{"formula": "(ClO2)SbF6", "sg": "P2/c", "xc": "r²SCAN+rVV10", "calculated Eg [eV]": 2.70}
{"formula": "SrVO3", "sg": "Cmcm", "xc": "HSE06", "calculated Eg [eV]": 3.48}
{"formula": "Ca2Rh3Ir", "sg": "P63/mmc", "xc": "HSE06", "calculated Eg [eV]": 0.00}
{"formula": "LiAgRhF6", "sg": "P-31c", "xc": "HSE06", "calculated Eg [eV]": 0.54}
{"formula": "LaAlO3", "sg": "P-1", "experiment": "LaAlO3 (R-3c): band gap 5.6 eV (single crystal, optical measurement)", "xc": "r2SCAN", "calculated Eg [eV]": 4.94}
{"formula": "Ag2PbHgCl6", "sg": "R3", "xc": "HSE06", "calculated Eg [eV]": 3.00}
{"formula": "Fr2Pd3Po4", "sg": "Fmmm", "xc": "r²SCAN+rVV10", "calculated Eg [eV]": 0.40}
{"formula": "Pt2Al", "sg": "Pmma", "xc": "r2SCAN", "calculated Eg [eV]": 0.00}
{"formula": "Li2CePmSe4", "sg": "P2/m", "xc": "HSE06", "remark": "4f levels left out", "calculated Eg [eV]": 2.32}
{"formula": "PbZrO3", "sg": "R-3c", "xc": "GW (G0W0 from r²SCAN)", "calculated Eg [eV]": 4.10}
{"formula": "La4GePS2", "sg": "P2/m", "xc": "r²SCAN+rVV10", "calculated Eg [eV]": 0.00}
{"formula": "CsLiAg2Br4", "sg": "I222", "xc": "r²SCAN+rVV10", "calculated Eg [eV]": 2.14}
{"formula": "NaCaFeH6", "sg": "F-43m", "xc": "HSE06", "calculated Eg [eV]": 3.29}
{"formula": "Ra2UPuO6", "sg": "Fm-3m", "xc": "r²SCAN+U", "calculated Eg [eV]": 1.58}
{"formula": "V3O4F2", "sg": "Pmn21", "xc": "HSE06", "calculated Eg [eV]": 1.27}
{"formula": "RbK2AgO2", "sg": "Pnnm", "xc": "HSE06", "calculated Eg [eV]": 3.01}
{"formula": "CsRb2NbTe4", "sg": "I-42m", "xc": "HSE06", "calculated Eg [eV]": 1.74}
{"formula": "Rb2LaMg3F12", "sg": "R-3m", "xc": "HSE06", "calculated Eg [eV]": 0.19}
{"formula": "LiPaU2S4", "sg": "P2/m", "xc": "r2SCAN", "calculated Eg [eV]": 0.00}
{"formula": "La3BiSb2", "sg": "Immm", "xc": "HSE06", "calculated Eg [eV]": 0.00}
{"formula": "CdMnCr4S8", "sg": "F-43m", "xc": "HSE06", "calculated Eg [eV]": 1.97}
{"formula": "LuTa7O19", "sg": "P-6c2", "xc": "HSE06", "calculated Eg [eV]": 4.85}
{"formula": "KPO3", "sg": "P21/c", "xc": "HSE06", "calculated Eg [eV]": 7.04}
{"formula": "Cs2BaPbF6", "sg": "Fm-3m", "xc": "HSE06", "calculated Eg [eV]": 5.77}